Lu2IrNi (Fm-3m), on the lattice of Dy2IrNi by DFT-r2SCAN => calculated band gap 0.00 eV
WSnTe4 (P3m1) by optB88-vdW (remark: doubtful: it includes the strain energy of another functional's geometry) => energy of formation 0.18 eV per atom
MoReTe4 (P-6m2) by rev-vdW-DF2 => lattice constant a 3.588 Å, lattice constant c 13.72 Å, density 8.602 g/cm³, mean distance to the nearest neighbour 2.719 Å
SnI2, two-dimensional structure, on the lattice of GeI2 by DFT-PBE (remark: without LO-TO splitting) => top optical phonon 160 cm⁻¹
BiVTe4 (C2/m) by DFT-PBE (remark: doubtful: it includes the strain energy of another functional's geometry) => energy of formation -0.09 eV per atom
BC8 Si, +2% biaxial strain in the (001) plane, other dimensions held by DFT-PBE => mean distance to the nearest neighbour 2.345 Å, shortest distance from Si to its first shell of neighbours 2.345 Å, longest distance from Si to its first shell of neighbours 2.440 Å
MnFePd6 (P4/mmm), -1.5% biaxial strain in the (001) plane by PET-OMat-S (machine-learned potential) => volume 14.7 Å³ per atom
CuTiF6 (P-1), on the lattice of CuSnF6 by HSEsol => net moment 0.12 μB per atom
Mg2SSe (R3m) by SCAN => calculated band gap 3.38 eV
Au10SnBi (C2), +1.6% uniaxial strain along [100], other dimensions held by DFT-PBE => density of states within about 0.4 eV of the Fermi level 0.320 states/eV per atom, energy relative to the unstrained cell 2.159 meV/atom, uniaxial stress, positive in tension 2.206 GPa
GaBP2 (P-4m2) by PET-OMAD-S (machine-learned potential) => volume 15.4 Å³ per atom
NbVO5 (Cm) by DFT-r2SCAN => calculated band gap 2.11 eV
GeSi3O8 (C2/m) by SevenNet-l3i5 (machine-learned potential) => volume 8.4 Å³ per atom
GaAlN2 (P3m1) by HSEsol => calculated band gap 3.97 eV
VSnS4 (P3m1), spins ferromagnetic by DFT (LDA) => net moment 0.17 μB per atom
Sc2InN3 (C2/m), C2/m order with 50% unlike pairs by MACE-MPA-0 (machine-learned potential) => energy relative to the C2/m order with 44% unlike pairs 2.936 meV/atom
Ti2TaVS8 (Cmm2), +1% biaxial strain in the (100) plane by DFT-PBEsol => volume 19.0 Å³ per atom
MoSeTe (P-6m2) by rev-vdW-DF2 => mean electron mass 0.70 electron masses
TiCuAl (I4mm) by DFT-PBEsol => bulk modulus 133 GPa
Al2SeS, sheet by PBE+D4 => mean in-plane Young's modulus of the sheet 79.21 N/m
Cd2SeTe (Cm) by DFT-r2SCAN => mean distance from the Cd site to its 6 nearest neighbours 2.964 Å
PdAu2Ag2Sb (P-4m2), +1.5% shear strain between [110] and [001] by DFT-PBE => calculated band gap 0.00 eV
HfNb7N8 (P2/m) by PET-OMat-S (machine-learned potential) => volume 11.2 Å³ per atom
Ca2Zn5O7 (R3m) by vdW-DF-cx => mean electron mass 0.23 electron masses
CdPbSe2 (P4mm) by DFT (LDA) => lowest optical phonon at the zone centre (negative if imaginary) -31.63 cm⁻¹
ZnO (P42/mnm) by DFT-r2SCAN => volume 12.4 Å³ per atom [experiment: ZnO (P63mc): volume 11.90 Å³/atom (298 K, diffraction)]
NaBiTe2 (P4/mmm) by DFT-PBE => lowest optical phonon at the zone centre (negative if imaginary) -94.26 cm⁻¹
TiZr2MoB8 (Pmmm) by AM05 (remark: doubtful: it includes the strain energy of another functional's geometry) => energy of formation -0.96 eV per atom
Cs3RbClI3 (R-3m), +2% biaxial strain in the (10-10) plane, other dimensions held by DFT-PBEsol => energy relative to the unstrained cell 3.065 meV/atom, mean in-plane stress, positive in tension 0.559 GPa
Nb3WO8 (P2/m), +1% biaxial strain in the (001) plane by PET-MAD-S 1.6 (machine-learned potential) => volume 11.6 Å³ per atom
Zn2AsI (P-6m2), at 0.5 GPa by PET-OMat-S (machine-learned potential) (remark: without LO-TO splitting) => top optical phonon 178 cm⁻¹
TaMoS2Te2 (P3m1) by rVV10 => density of states within about 0.2 eV of the Fermi level 0.582 states/eV per atom, shear modulus (Hill average) 26.50 GPa, Young's modulus (Hill average) 67.08 GPa, elastic constant C11 140.9 GPa, elastic constant C12 41.74 GPa, elastic constant C13 13.36 GPa